How well do first-principles methods describe cubic BaCl2 (Fm-3m)?

Lattice constant a
- calculated, PBE: 7.387 Å
- calculated, PBEsol: 7.242 Å
- calculated, r²SCAN: 7.333 Å
- calculated, PBE+D3(BJ): 7.288 Å
- expt.: 7.6 Å (cubic high-temperature, above 920 C)
- expt.: 7.311 Å (fluorite)
- expt.: 7.34 Å (fluorite)

Volume
- calculated, PET-OMAD-S+D3(BJ) (machine-learned potential): 30.65 Å³/atom
- calculated, LDA: 30.34 Å³/atom
- calculated, AM05: 32.56 Å³/atom
- calculated, MS0: 33.19 Å³/atom
- calculated, PBE: 33.64 Å³/atom
- calculated, PBEsol: 31.44 Å³/atom
- calculated, PET-OMAD-S (machine-learned potential): 31.72 Å³/atom
- calculated, CHGNet 0.3.0+D3(BJ) (machine-learned potential): 32.43 Å³/atom
- calculated, optB88-vdW: 32.74 Å³/atom
- calculated, rSCAN: 32.71 Å³/atom
- calculated, r²SCAN+D3(BJ): 32.53 Å³/atom
- calculated, r²SCAN: 32.91 Å³/atom
- calculated, PBE+D3(BJ): 32.27 Å³/atom
- calculated, r²SCAN0: 32.77 Å³/atom
- expt.: 32.95 Å³/atom (diffraction)